Computed values

Task: estimate the PET-OMat-S (machine-learned potential) result for Ni₂UP₂ (#139) (+1.5% uniaxial strain along [110]).
Answer: V/N 14 Å^3/atom

Task: estimate the r²SCAN result for α-CW₂ (#164).
Answer: V/N 12 Å^3/atom

Experimentally, Ta2SrK2O7 (I4/mmm) has a volume of 14.42 Å³/atom (diffraction).
Q: What does r²SCAN give for Ruddlesden–Popper Ta₂SrK₂O₇?
A: The V/N is 14 Å^3/atom.

Q: What does r²SCAN give for Ga₂Rh₄CrAl (#123) (at 9 GPa)?
A: The V/N is 13 Å^3/atom.

Task: estimate the GGA-PBEsol result for CoMn₄Ta₅ (#123).
Answer: V/N 14 Å^3/atom

Task: estimate the r2SCAN+D3(BJ) result for Te₃As₄ (#166) (-3% uniaxial strain along [0001]).
Answer: V/N 25 Å^3/atom

Experiment gives CuLaS2 (P21/c) a volume of 20.70 Å³/atom (diffraction).
Task: estimate the r²SCAN result for CuLaS₂ (#194).
Answer: V/N 30 Å^3/atom

Q: What does r²SCAN give for SrMg4Ge3 (P4/mmm)?
A: The V/N is 23 Å^3/atom.